Simulation summary

Crystal; Symmetry; experimental value; Functional; Remark; Highest phonon wavenumber at q = 0 (without LO–TO splitting) [cm⁻¹]
InAl₂N₃; P-3m1; -; PBEsol; without LO-TO splitting; 701
TiPdSi; F-43m; -; PBEsol; without LO-TO splitting; 293
YScIn₂N₄; I-4m2; -; PET-OMat-S (machine-learned potential); without LO-TO splitting; 507
hcp sodium; -; -; PET-OMAD-S (machine-learned potential); without LO-TO splitting; 135
Al₂NP; P3m1; -; LDA; without LO-TO splitting; 659
W₃Re; P4₂/mmc; -; r2SCAN; without LO-TO splitting; 239
CsCl-type rubidium bromide; -; RbBr (Fm-3m): highest zone-centre phonon 88 cm⁻¹ (film, far-infrared transmission); PET-OMAD-S (machine-learned potential); without LO-TO splitting; 73
hcp titanium; -; -; PBEsol; without LO-TO splitting; 192